InGaN2 (space group P3m1), +3.6% shear strain between [0001] and [1-100] | HSE06@PBE | computed VBM–CBM gap 1.32 eV; vs experiment: In0.5Ga0.5N (alloy, wurtzite, P63mc): band gap 1.75 eV (film, 295 K, optical absorption)
Hf₅Al₂C₃ (space group R3̄m, rhombohedral), on the lattice of Ti5Al2C3 | PBEsol | average distance from each atom to its closest neighbor 2.268 angstrom | average distance from the Hf site to its first coordination shell 2.162 angstrom
Pb2HfTiO6 (space group R3m) | HSE06 | computed VBM–CBM gap 4.11 eV
iron diantimonide (FeSb₂) (space group I4/mcm, tetragonal), +1% uniaxial strain along [001], other dimensions held | PBEsol | near-Fermi-level density of states (DOS, window half-width ≈ 0.2 eV) 0.849 states/eV per atom | maximum spin magnetic moment on a single atom 1.532 μ_B | strain energy 1.030 meV per atom | uniaxial stress σ (positive in tension) 1.680 GPa
Ga2SeS (space group P63mc), +1.5% biaxial strain in the (0001) plane, other dimensions held | revPBE+D3 | hole effective mass m_h* harmonically averaged over directions 0.315 m_0 | strain energy 3.779 meV per atom | avg. in-plane stress (+ = tension) 1.799 GPa
tetragonal barium dicarbide | PBE (remark: without LO-TO splitting) | highest optical phonon frequency at Γ 1845 cm-1; vs experiment: highest zone-centre phonon 1832 cm⁻¹ (powder)
Na₃LiZn₂S₄ (space group Imm2, orthorhombic), +2.4% uniaxial strain along [100] | r²SCAN | longest Li bond length in the first coordination shell 2.357 angstrom
W3NbS8 (space group P-6m2) | GFN1-xTB (tight binding) | bulk modulus B_0 60 GPa
Fe13Sn3 (space group Pm-3m) | PBE | magnetic moment per atom 1.78 Bohr magnetons per atom
InGaZnO4 (space group R3m), +1.6% biaxial strain in the (0001) plane, other dimensions held | PBE | electron effective mass m* 0.17 m_0; vs experiment: unstrained InGaZnO4 (amorphous): electron mass 0.34 m_e
InBAs₂ (space group P4̄m2, tetragonal), +4.5% biaxial strain in the (001) plane, other dimensions held | PBEsol+D3(BJ) | computed VBM–CBM gap 0.00 eV
ZrNb2MoN4 (space group Cm) | PET-OMat-S (machine-learned potential) | wavenumber of the lowest-lying optical phonon at the Brillouin zone centre (negative if imaginary) 119.9 cm-1